Calculated properties

r²SCAN+rVV10 predicts that a (11-20)-oriented ordered CaTe<sub>0.25</sub>Se<sub>0.75</sub> surface (space group No. 160) has an ionization potential of 5.27 eV. HSE06 predicts that Y3InO6 (space group R-3) has a calculated band gap of 5.20 eV. In experiments on Y1.5In0.5O3 (alloy, Ia-3), the band gap is 4.7 eV (film, UV-vis transmission). r²SCAN+DMFT at 600 K with a fixed double counting, paramagnetic, from the conductivity under 0.5 eV gives Sc<sub>2</sub>Fe<sub>3</sub>Si (space group No. 194) (double counting: fixed, bands: r2scan, kelvin: 600, wavelength: 5000) a plasma energy of the conductivity under 0.5 eV by DMFT of 3.90 eV. r²SCAN predicts that the (101) surface of LaAuO3 (space group Pbcm) has a surface energy of 0.97 J/m2. r²SCAN predicts that Sr<sub>2</sub>PtZn<sub>3</sub> (space group No. 69) has a ratio of the second-greatest to the greatest of the three principal plasma energies of 1, a share of sunlight that a flat surface absorbs of 32 %, a transmittance of daylight through a film 10 nm thick of 48 %, a plasmonic quality −ε1/ε2 at 633 nm of 1.19, a reflectance at 633 nm of 60 % and a contrast of the reflectance between polarisations at 633 nm of 52 points. r²SCAN gives Sr<sub>5</sub>Bi<sub>3</sub>O<sub>12</sub> (space group No. 2) a width of the clear window above the lowest plasmon of 0.71 eV, a width of the hyperbolic range of photon energy of 0.43 eV, a chroma C* of 11, a lightness L* of 48, a redness a* of -3 and a yellowness b* of 10. r²SCAN gives MgGa<sub>2</sub>SiN<sub>4</sub> (space group No. 31) (temperature: 300, carriers: electrons, doping: 19) a mobility of electrons at 300 K by AMSET along the second-best axis of 620 cm²/(V s), a share of polar phonons in the pure crystal's scattering of electrons at 300 K of 72 %, a rate at which polar phonons scatter electrons in the pure crystal at 300 K of 7.0 per ps, a mobility with 10¹⁹ electrons per cm³ at 300 K by AMSET of 190 cm²/(V s), a conductivity with 10¹⁹ electrons per cm³ at 300 K by AMSET of 305 S/cm and a peak power factor with electrons at 300 K by AMSET along the best axis of 5.9 μW/(cm K²). r²SCAN gives ScNiIrSi3 (space group I4/mmm) a shear modulus of 96 GPa and a Young's modulus of 241 GPa. r²SCAN+U predicts that CaMnSnO4 (space group Imma) has a volume of 13.7 Å³/atom. perturbation theory (r²SCAN) gives sphalerite zinc telluride (temperature: 900, bands: hse06, carriers: electrons, doping: 19) an electronic permittivity, as AMSET was given it of 7.8. HSE06+D3 gives HoHBr<sub>2</sub> (space group No. 194) (remark: 4f moments left out) a magnetic moment of 0.00 μB/atom. r²SCAN+rVV10 predicts that ThGeS (space group I4/mmm) has a magnetic moment of 0.00 μB/atom.